## RbAgCuBr4 (space group P42/mmc)
MACE-MPA-0 (machine-learned potential) results
incompressibility: 16 GPa

## TiYAl2O6 (space group P-3m1)
WC results
remark: doubtful: the average over energy may be far from the value at the Fermi level itself, and can even change the other way
density of states within about 0.2 eV of the Fermi energy: 0.282 states/eV per atom

## rutile RuO2, ε_[001] = +1%, uniaxial
optB88-vdW results
mean atomic volume: 10.7 A^3/atom
lab value: unstrained RuO2 (P42/mnm): volume 10.45 Å³/atom (diffraction)

## TiSi (space group Cmmm, no. 65), ε_[010] = -1%, uniaxial
GGA-PBE results
density of states within about 0.2 eV of the Fermi energy: 0.579 states/eV per atom
energy difference ΔE with respect to the unstrained lattice: 0.379 meV atom⁻¹
applied uniaxial stress (σ > 0 for tension): -0.923 GPa

## NbSi5C3Ge3 (space group P3m1)
GGA-PBEsol results
ρ: 4.677 g/cc
average nearest-neighbor distance: 2.152 Å
unit-cell parameter a: 2.994 Å
lattice parameter c: 22.27 Å
Nb-site bond length averaged over the 10 nearest neighbours: 2.888 Å

## MoZrN2 (space group R-3m, no. 166), ε_[1-100] = +1.5%, uniaxial
DFT-LDA results
density of states within about 0.2 eV of the Fermi energy: 0.565 states/eV per atom
⟨vF⟩: 4.491 10⁵ m/s

## Cu2PbO2 (space group C2/c)
DFT-LDA results
remark: doubtful
hole conductivity effective mass (directional harmonic mean): 1.435 m0

## Nb (space group Im-3m), at 4 GPa
GGA-PBEsol results
density of states within about 0.2 eV of the Fermi energy: 1.430 states/eV per atom
⟨vF⟩: 5.907 10⁵ m/s
melting point: 2796 K
lab value: Nb (cubic, Im-3m) at ambient pressure: melting point 2468 °C